We ran rev-vdW-DF2 on GeSb2S2Te2 (R3m) and found that its unit-cell edge length a is 4.074 angstrom, its c-axis length is 39.43 angstrom, its theoretical density is 5.585 g/cm3, its nearest-neighbor distance averaged over all atoms is 2.834 angstrom and its average interlayer spacing is 13.14 angstrom.
When a CsKSnCl6(1 1 0) slab (F-43m) (7.4 Å slab) is calculated with PBE, the surface energy γ is 0.1 J m⁻².
When TaWN2 (Pmn2_1) is calculated with WC, the electronic DOS in a window of about ±0.2 eV centered on the Fermi energy is 0.502 states/eV per atom.
In the lab, MgSiP2 (I-42d) shows a volume of 20.65 Å³/atom (diffraction). When MgSiP2 (Pna2_1) is calculated with PBE, the V/N is 21 Å3/atom.
When a Ga3P2Sb(11-20) slab (P3m1) (6.0 Å slab) is calculated with PET-OMAD-S (machine-learned potential), the surface energy γ is 0.7 J m⁻².
We ran PBEsol on a (110) slab of CrCo (roughly 9 Å in thickness, corresponding to a {100} face of the cubic parent) and found that its theoretical VBM–CBM gap is 0.0 eV.
When Al2Cu (θ, I4/mcm) is measured, the formation enthalpy is -40.2 kJ/mol. We ran PET-MAD-S 1.6 (machine-learned potential) on Al2Cu (Immm) and found that its ΔEf is -0.1 eV atom⁻¹.
When GaAlAs2 (P3m1) is calculated with HSE06@PBE, the theoretical smallest direct gap is 1.425 eV.
We ran PBEsol on Al4GeSiS10 (Pmn21) and found that its theoretical largest energy gap near the Fermi level is 1.919 eV and its theoretical electronic gap between occupied and empty levels is 1.919 eV.
In the lab, Si3N4 (amorphous) shows an electron affinity of 2 eV. When a beta-Si3N4(0001) slab (5.8 Å slab) is calculated with LDA, the CBM depth below vacuum is 4.1 eV.
We ran PBEsol on Mn at the Ta position (MnTa) in Ta2NbC3 (P-3m1) (1 out of 8) and found that its unit-cell edge length a is 3.126 angstrom, its c-axis length is 7.672 angstrom, its average bond length at the dopant site (6 nearest neighbors) is 2.165 angstrom and its atomic volume change ΔΩ/Ω0 is -1.442 %.
We ran PBE on Ti5Ni3Si8 (Pm) and found that its ΔEf is -0.6 eV atom⁻¹.